Computed values

orthorhombic BaY2ZnO5 (Pnma, No. 62), without spin polarization / r2SCAN+U / E_f: -3.25 eV atom⁻¹
GdAlO3 perovskite (Pnma, No. 62) / r²SCAN (remark: without scattering by spins) / lattice thermal conductivity along the a axis at room temperature from the Boltzmann transport equation with r2SCAN: 8.60 W/(m K) / r2SCAN lattice thermal conductivity κL in the b direction at room temperature from the phonon Boltzmann equation: 10.01 W/(m K) / κL along c at room temperature (r2SCAN-BTE): 11.13 W/(m K) / isotope-pure κph at room temperature, averaged over directions (BTE, r2SCAN): 9.99 W/(m K) / lattice thermal conductivity along the most conductive direction at room temperature (BTE, r2SCAN): 11.13 W/(m K)
tetragonal MgBeSn2As4 (I-4, No. 82) / B3LYP / average volume per atom: 25.8 Å³ per atom
rhombohedral Th2CN (R-3m, No. 166) / r²SCAN / phonon-limited resistivity at room temperature along the most conductive direction (r2SCAN): 22.78 micro-ohm cm
Nd2Ti2O7 pyrochlore / r²SCAN / compression modulus: 198 GPa
monoclinic LaZnAl (C2/m, No. 12) / phonons alone in PBEsol, at 300 K / electron MFP at room temperature: 7.2 nm
hexagonal Nd5Sb3 (P63/mcm, No. 193) / r2SCAN+rVV10 / compression modulus: 66 GPa
monoclinic ZnAs2 / r²SCAN / static k value: 12.8; vs experimental value: static permittivity 15
CuAl2AsSe2 (I-4m2), (001) surface / r2SCAN+rVV10 (remark: may be polar) / γ_surf: 1.40 J m⁻²
Be2SnSiP4 (I-4) / Boltzmann equation in r2SCAN / fraction of the phonon thermal conductivity carried by interband tunneling at room temperature (r2SCAN BTE): 0.00 % / ratio of largest to smallest principal lattice thermal conductivity at room temperature from the phonon Boltzmann equation at the r²SCAN level: 1.25 / smallest eigenvalue of the κL tensor at room temperature (r2SCAN-BTE): 36.88 W/(m K) / mean relative phonon linewidth at room temperature (BTE, r2SCAN): 0.30 % / average lattice thermal conductivity at room temperature from the Boltzmann transport equation with r2SCAN: 43.12 W/(m K)
rhombohedral Ca3TmRh8 (R3m, No. 160) / r²SCAN (remark: 4f moments left out) / magnetization M: 0.00 μ_B/atom
orthorhombic Hf3PtN (021) (Pnma, No. 62) / r²SCAN / γ_surf: 2.27 J m⁻²
α-Ta2C (P-3m1, No. 164) / GGA-PBEsol / ρph(300 K) along the highest-conductivity axis, with SOC: 23.49 micro-ohm cm / ρ_max/ρ_min over crystal directions (SOC included): 1.35 / phonon-limited resistivity at 77 K from the Ziman formula, including spin-orbit coupling: 3.75 micro-ohm cm / phonon-limited (1/ρ)(dρ/dT) at room temperature (with SOC): 0.408 % per K / τ_Drude (300 K, SOC): 27.0 fs / plasma frequency (PBEsol+SOC): 2.52 eV
rhombohedral Ga7Te10 (R32, No. 155) / r2SCAN+rVV10 with the gap of HSE06, with independent particles / highest principal refractive index n_max (1550 nm): 3.07
RhAs2O6 (P42/mnm) / r²SCAN / ρ: 6.32 g/cm3 / energy relative to competing phases: 117 meV atom⁻¹ / E_coh per atom: 4.18 eV atom⁻¹ / electronic density of states at the Fermi level N(EF): 0.19 per eV per atom
orthorhombic Tm3Cu4Si4 (Immm, No. 71) / r²SCAN / ρ: 8.19 g/cm3 / energy relative to competing phases: -11 meV atom⁻¹ / electronic density of states at the Fermi level N(EF): 0.20 per eV per atom